Task: estimate the PBE+D3(BJ) result for an isolated sheet of tantalum disulfide (double layer, 180° relative rotation, S facing a hollow of the other layer).
Answer: WF 5.96 eV

Task: estimate the DFT-PBE result for Al2GaInN4 (Pm, #6) ((2,2) superlattice).
Answer: hole effective mass (harmonic mean over directions) 0.754 m0

Task: estimate the DFT-PBE result for wurtzite indium antimonide (P63mc, #186).
Answer: atomic volume 36.5 Å³/atom
Experimentally, InSb (F-43m) has a volume of 33.85 Å³/atom (diffraction).

Task: estimate the DFT-PBEsol result for TaCuS2 (P63mc).
Answer: N(E) within ~0.4 eV of EF 0.062 states/eV per atom